Simulation summary

At the DFT (PBEsol) level, NbO2 in I41/amd, tetragonal ((001) biaxial strain, ε_∥ = +3%, ε_⊥ = 0) shows a D(E) averaged from about 0.2 eV below to about 0.2 eV above E_F of 0.321 states/eV per atom, an energy difference ΔE with respect to the unstrained lattice of 42.27 meV/atom and an avg. in-plane stress (+ = tension) of 18.05 GPa. At the DFT (r2SCAN) level, MgLu in Pm-3m, cubic (using the MgY cell parameters) shows a D(E) averaged from about 0.2 eV below to about 0.2 eV above E_F of 0.952 states/eV per atom and a mean Fermi velocity ⟨v_F⟩ of 4.681 10⁵ m/s. At the TPSS level, AgAu4In in P-6m2, hexagonal shows a D(E) averaged from about 0.2 eV below to about 0.2 eV above E_F of 0.279 states/eV per atom. At the optB86b-vdW level, ZrAlN2 in P-3m1 shows a D(E) averaged from about 0.2 eV below to about 0.2 eV above E_F of 0.250 states/eV per atom. According to DFT (PBE), Ag2PdSn in Pm, monoclinic has a D(E) averaged from about 0.2 eV below to about 0.2 eV above E_F of 0.379 states/eV per atom. According to r²SCAN+rVV10, MoGeSi in I4mm, tetragonal ((001) biaxial strain, ε_∥ = +3%, ε_⊥ = 0) (remark: doubtful) has a D(E) averaged from about 0.2 eV below to about 0.2 eV above E_F of 0.086 states/eV per atom. At the DFT (PBEsol) level, a sheet of GeBiGaTe4 (on the lattice of GeBiSbTe4) shows a D(E) averaged from about 0.2 eV below to about 0.2 eV above E_F of 0.308 states/eV per atom. At the DFT (PBEsol) level, B2 YMg in Pm-3m, cubic shows a D(E) averaged from about 0.2 eV below to about 0.2 eV above E_F of 1.260 states/eV per atom, a mean Fermi velocity ⟨v_F⟩ of 3.026 10⁵ m/s, an arithmetic mean of the Voigt and Reuss shear moduli of 21.20 GPa, an E_VRH of 54.71 GPa, a c11 of 53.95 GPa and a c12 of 38.34 GPa. Experimentally, it has a shear modulus of 26.8 GPa (Voigt average from measured stiffnesses), a C11 of 53.3 GPa and a C12 of 36.4 GPa. According to DFT (r2SCAN), CuO in P4/nmm has a D(E) averaged from about 0.2 eV below to about 0.2 eV above E_F of 0.463 states/eV per atom and a mean Fermi velocity ⟨v_F⟩ of 5.124 10⁵ m/s. At the AM05 level, TiHf2Si6 in C222, orthorhombic shows a D(E) averaged from about 0.2 eV below to about 0.2 eV above E_F of 0.379 states/eV per atom. At the PBEsol+D3(BJ) level, InGa2Bi3 in I-4m2, tetragonal (+2% biaxial strain parallel to (001)) shows a D(E) averaged from about 0.2 eV below to about 0.2 eV above E_F of 0.142 states/eV per atom. At the revPBE level, Ag shows a D(E) averaged from about 0.2 eV below to about 0.2 eV above E_F of 0.276 states/eV per atom, a mean Fermi velocity ⟨v_F⟩ of 14.05 10⁵ m/s, an arithmetic mean of the Voigt and Reuss shear moduli of 26.54 GPa, an E_VRH of 71.85 GPa, a c11 of 97.38 GPa and a c12 of 74.12 GPa. In experiments on Ag (Fm-3m), the shear modulus is 28 GPa (single crystal), the Young's modulus is 75 GPa (293 K), the C11 is 124 GPa (single crystal, 300 K) and the C12 is 89.7 GPa (fcc, single crystal, 298 K). At the DFT (r2SCAN) level, TaW5Mo2 in Pm, monoclinic shows a D(E) averaged from about 0.2 eV below to about 0.2 eV above E_F of 0.404 states/eV per atom. At the DFT (PBE) level, HfZr in P-3m1 shows a D(E) averaged from about 0.2 eV below to about 0.2 eV above E_F of 0.898 states/eV per atom and a mean Fermi velocity ⟨v_F⟩ of 3.281 10⁵ m/s. At the LAK level, TiPtAl2 in Fm-3m, cubic shows a D(E) averaged from about 0.2 eV below to about 0.2 eV above E_F of 0.394 states/eV per atom, a mean Fermi velocity ⟨v_F⟩ of 4.924 10⁵ m/s, a spin polarization near the Fermi level of 78.49 % and a maximum local spin moment of 1.582 μ_B. According to SCAN, TiTaMo6 in P4/mmm, tetragonal (uniaxial [100] strain of +1%) has a D(E) averaged from about 0.2 eV below to about 0.2 eV above E_F of 0.546 states/eV per atom.